First-principles data

Rb3K2AgSb2 (space group R-3m)
functional: DFT-PBEsol
E_form: -0.4 eV atom⁻¹

hexagonal Cr₂MoVN₄ (space group P-6m2), P-6m2 chemical order, 9% hetero-pairs
functional: DFT (r2SCAN)
electronic density of states near the Fermi level (within about 0.4 eV): 0.557 states/eV per atom
energy relative to the P-6m2 ordering with 18% unlike pairs: 35.95 meV atom⁻¹

tetragonal Nb₄W₅ (space group I4/mmm), uniaxially strained by +3.6% along [110], zero transverse strain
functional: vdW-DF-C09
electronic density of states near the Fermi level (within about 0.2 eV): 0.602 states/eV per atom

orthorhombic Ga₂B₂NAs₃ (space group Amm2)
functional: vdW-DF3-opt1
electronic density of states near the Fermi level (within about 0.2 eV): 0.124 states/eV per atom

tetragonal CsAuC₂ (space group P4₂/mmc)
functional: BLYP+D3(BJ)
elastic stiffness c33: 18.30 GPa
elastic stiffness c44: 1.20 GPa
Poisson's ratio (Voigt–Reuss–Hill average): 0.318

orthorhombic Ca₂RuCoSn₄ (space group Amm2), (001)-plane biaxial strain: +1%
functional: hybrid DFT (HSE06)
cell volume per atom: 22 Å³ per atom

rhombohedral CuSiBiS (space group R3m)
functional: PBE0
strong-absorption edge at α = 10 × 10⁴ cm⁻¹: 2.515 eV
optical reflectivity at a wavelength of 589 nm: 32.81 %
refractive index at a wavelength of 589 nm: 3.660
k at 589 nm: 0.271
refractive index at a wavelength of 193 nm: 2.094
k at 193 nm: 2.034

tetragonal MnAlGe (space group I4mm)
functional: vdW-DF2
E_form: 0.1 eV atom⁻¹

orthorhombic Mg₂Au₂Ga (space group Fdd2)
functional: BEEF-vdW
cell volume per atom: 19 Å³ per atom

KScS2 (space group P63/mmc)
functional: DFT-PBEsol
electron effective mass: 0.67 m0

cubic PtIn₇ (space group Fm-3m)
functional: DFT (r2SCAN)
cell volume per atom: 23 Å³ per atom

tetragonal Hf₂Fe₂In (space group P4/mbm)
functional: MACE-MPA-0 (machine-learned potential)
B_0: 111 GPa

tetragonal Cr₃Hf₄ (space group I4/mmm)
functional: PET-OMat-S (machine-learned potential)
B_0: 89 GPa

NiGaSe2 (space group P-4m2), at 6 GPa
functional: DFT-PBEsol
electronic density of states near the Fermi level (within about 0.2 eV): 0.582 states/eV per atom
Fermi velocity averaged over the Fermi surface: 3.358 10⁵ m/s

tetragonal RbKCdO₂ (space group I4mm), (001)-plane biaxial strain: +1.5%
functional: MACE-MPA-0+D3(BJ) (machine-learned potential)
energy relative to the unstrained structure: 1.425 meV atom⁻¹
average in-plane stress (tensile positive): 0.627 GPa

trigonal SrFeCr₂O₈ (space group P-3m1), uniaxial strain ε = +2% along [11-20]
functional: PBEsol+DMFT
highest long-lived on-site d-electron moment in the paramagnetic (PM) phase: 4.581 μ_B
largest instantaneous d-electron local moment: 4.630 μ_B

tetragonal Zr₅WZn₂ (space group I4/mmm), (110)-plane biaxial strain: -3%
functional: CHGNet 0.3.0 (machine-learned potential)
cell volume per atom: 20 Å³ per atom

ilmenite-type LiNbO3 (space group R-3), +2.25% uniaxial strain along [1-100]
functional: hybrid DFT (HSE06)
theoretical min. direct gap: 5.525 eV
energy relative to the unstrained structure: 2.397 meV atom⁻¹
applied uniaxial stress (σ > 0 for tension): 3.280 GPa
measured: unstrained LiNbO3 (R3c): smallest direct gap = 4.12 eV (optical absorption)

tetragonal ordered Cd₀.₂Zn₀.₈S₀.₆Se₀.₄ (space group I-4m2)
functional: DFT-PBEsol
hole effective mass m_h* harmonically averaged over directions: 0.309 m0
shear modulus (VRH average): 27.61 GPa
Hill Young's modulus E_H: 73.22 GPa
elastic stiffness c11: 115.2 GPa
elastic stiffness c12: 35.21 GPa

trigonal WMo₅N₃ (space group P3m1)
functional: PET-MAD-S 1.6 (machine-learned potential)
elastic stiffness c44: 90.52 GPa
Poisson's ratio (Voigt–Reuss–Hill average): 0.333
v_L (polycrystal): 5.941 km/s
transverse sound velocity v_t of the polycrystalline aggregate: 2.974 km/s
θ_D from the mean sound velocity: 434.7 K

Nb2Ta5 (space group R-3m)
functional: DFT-PBEsol
cell volume per atom: 18 Å³ per atom

Ni2GeSi (space group P21/m), -2% biaxial strain in the (001) plane
functional: DFT (r2SCAN)
electronic density of states near the Fermi level (within about 0.2 eV): 0.300 states/eV per atom
energy relative to the unstrained structure: 9.773 meV atom⁻¹
average in-plane stress (tensile positive): -6.078 GPa

ZnO2 (space group Pa-3)
functional: DD-PBE0
theoretical min. direct gap: 5.106 eV
median energy of optical excitations: 12.61 eV

cubic Ba₂PtNiO₆ (space group Fm-3m)
functional: PET-OMat-S (machine-learned potential)
remark: without LO-TO splitting
highest phonon wavenumber at q = 0 (without LO–TO splitting): 647 cm-1

La6Co2Pd (space group P-31m), P-31m order with 33% unlike pairs
functional: AM05
remark: doubtful: it includes the strain energy of another functional's geometry
energy relative to the P-31m ordering with 67% unlike pairs: 10.96 meV atom⁻¹

tetragonal WCoNi₆ (space group P4/mmm)
functional: PET-OMat-S (machine-learned potential)
shear modulus (VRH average): 90.69 GPa
Hill Young's modulus E_H: 238.2 GPa
elastic stiffness c11: 297.4 GPa
elastic stiffness c12: 172.4 GPa
elastic stiffness c13: 175.2 GPa
elastic stiffness c33: 275.7 GPa

orthorhombic Mo₃RuIrPt (space group Amm2), uniaxial strain ε = +1.2% along [001]
functional: DFT (r2SCAN)
remark: doubtful
energy relative to the unstrained structure: 2.158 meV atom⁻¹

tetragonal Ti₂Ag (space group I4/mmm), uniaxial strain ε = -0.75% along [001]
functional: DFT-PBEsol
cell volume per atom: 17 Å³ per atom

trigonal Sc₂H₂FBr₃ (space group P3m1), [11-20]–[0001] shear strain: +6.75%
functional: HSE06+D3
mean NN distance: 2.321 Å
shortest Br–neighbor distance in the first coordination shell: 2.735 Å
maximum first-shell bond length around bromine: 2.991 Å

orthorhombic ordered InP₀.₂Sb₀.₈ (space group Cmmm), external pressure of 2 GPa
functional: DFT-PBEsol
electronic density of states near the Fermi level (within about 0.2 eV): 0.470 states/eV per atom

orthorhombic V₅C₆ (space group Cmmm)
functional: PET-OMat-S (machine-learned potential)
lowest optical phonon frequency at Γ (imaginary shown as negative): -282.7 cm-1

trigonal CuPdAu₇ (space group P-31c)
functional: EAM (force field)
transverse sound velocity v_t of the polycrystalline aggregate: 1.365 km/s
θ_D from the mean sound velocity: 182.0 K